Calculated properties

Formula  Symmetry  Case  experiment  Method  Remark  top zone-centre optical mode [cm^-1]
BaPd2Bi2  P4/mmm  -  -  MACE-MPA-0 (machine-learned potential)  doubtful: it relaxed to a cell whose proportions differ from the given one's by over 8%; without LO-TO splitting  150
NbMoN2  P-3m1  -  -  DFT (PBEsol)  without LO-TO splitting  612
SnSeTe  -  sheet  -  DFT (PBEsol)  without LO-TO splitting  194
CdSnO3  R32  -  -  DFT (PBE)  without LO-TO splitting  601
CuGaS2  P63/mmc  -  CuGaS2 (chalcopyrite, I-42d): highest zone-centre phonon = 372 cm⁻¹ (Raman spectroscopy)  DFT (PBEsol)  without LO-TO splitting  460
hexagonal WC  P-6m2  -  -  BLYP  without LO-TO splitting  569
ordered CdSe0.5Te0.5  P3m1  (11-20) in-plane biaxial strain of -1%  -  Stillinger-Weber (force field)  without LO-TO splitting  245
YSc2AlN4  R3m  -  -  PET-OMAD-S (machine-learned potential)  without LO-TO splitting  673